DFT (PBEsol) run on rock-salt tin telluride (space group Fm-3m, #225), (001) surface plane, 12.6 Å film finished: mean distance to the nearest neighbour = 2.968 Å, distance between the film's outermost nuclei = 9.446 Å, shortest distance between two atoms = 2.952 Å
hybrid DFT (HSE06) run on PbSnTe2 (space group P-1, #2), neutral antisite tin on the lead sublattice, 32-atom cell finished: calculated widest gap near the Fermi level = 0.760 eV, calculated gap between filled and empty levels = 0.760 eV
DFT (PBE) run on B27 iron monoboride, (001) surface plane, 8.0 Å film finished: work function = 4.69 eV; vs experimental value: FeB (Pnma): work function 3.6 eV
hybrid DFT (HSE06) run on BiSbSeTe2 (space group P2/m, #10), sheet, 1 layer finished: electron affinity = 4.26 eV
DFT (PBEsol) run on Mg2AlInP2O10 (space group P21, #4) finished: density = 3.222 g/cm³, mean distance to the nearest neighbour = 1.667 Å, lattice constant a = 5.604 Å, lattice constant b = 10.65 Å, lattice constant c = 7.201 Å, β of the conventional cell = 98.52 °
DFT (PBE) run on WMo (space group Pmmm, #47), (001) surface plane, 15.6 Å film finished: work function = 4.64 eV
RPBE run on Mg3ZnO4 (space group C2/m, #12), (010) surface plane, 4.5 Å film finished: electron affinity = 3.36 eV
r2SCAN+D3(BJ) run on TiPtSe2Te2 (space group Pm) finished: volume = 24.3 Å³/atom
HSEsol run on Sn2Sb2Te5 (space group Cm) finished: calculated band gap = 0.00 eV
AM05 run on strontium disilicide, (001) film, about 8 Å thick, with Ga for the outermost Si finished: work function = 2.78 eV
HSE06@PBE run on zinc-blende SiGe (space group F-43m, #216), (110) surface plane, 11.7 Å film, hydrogen-capped finished: calculated smallest direct gap = 1.570 eV
MACE-MPA-0 (machine-learned potential) run on Zr3VC2N2 (space group C2/m, #12) finished: volume = 11.6 Å³/atom
DFT (r2SCAN) run on Au2InGa2 (space group P63/mmc), Cd substituting for In, 1 in 6 finished: density of states within about 0.4 eV of the Fermi level = 0.321 states/eV per atom
DFT (PBEsol) run on C11b Cr2Al (space group I4/mmm), (100) surface, 5.8 Å film (remark: doubtful) finished: surface energy = 3.05 J/m2
PET-OMat-S (machine-learned potential) run on CeMg2Si2-type BaPd2As2, neutral hydrogen interstitial, 30-atom cell, from the pure elements (remark: doubtful: it relaxed to a cell whose proportions differ from the given one's by over 8%) finished: formation energy = 0.15 eV
PET-MAD-S 1.6+D3(BJ) (machine-learned potential) run on B1 silver chloride finished: volume = 20.9 Å³/atom; vs experimental value: volume 21.33 Å³/atom (diffraction)